DFT results

With HSE, we obtain for RbHgScSe3 (rubidium mercury scandium selenide) [C2/m, no. 12] a theoretical band-gap energy of 2.27 eV. Calculations on CdAs2 (cadmium arsenide) [Pna21, no. 33] with G0W0 with spin-orbit coupling yield a theoretical band-gap energy of 1.65 eV. Experimentally, CdAs2 (tetragonal, I4122) has a band gap of 1.0 eV. With GGA-PBEsol, we obtain for LaPt3Cd4 intermetallic [P4/mmm, no. 123] a theoretical band-gap energy of 0.00 eV. Calculations on AgNbO3 (silver niobium oxide) [Pm-3m, no. 221] with HSE yield a theoretical band-gap energy of 2.71 eV. Experiment gives AgNbO3 (phase not stated) a band gap of 2.86 eV. With r²SCAN+rVV10, we obtain for Cs2SnICl3 [Cm, no. 8] a theoretical band-gap energy of 1.90 eV. Calculations on PbBr2 [Fm-3m] with HSE yield a theoretical band-gap energy of 3.63 eV. In the lab, PbBr2 (Pnma) shows an optical gap of 3.93 eV (8 K, two-photon excitation spectroscopy). With TASK, we obtain for Li4BN2(N3) [P2/m, no. 10] a theoretical band-gap energy of 3.17 eV. Calculations on CdZnSe2 (cadmium zinc selenide) [R3m, no. 160] with an optimally tuned hybrid with spin-orbit coupling yield a theoretical band-gap energy of 2.10 eV. Measurements on CdZnSe2 (alloy, F-43m) find a band gap of 2.1 eV (experimental value quoted from Adachi's 2009 compilation).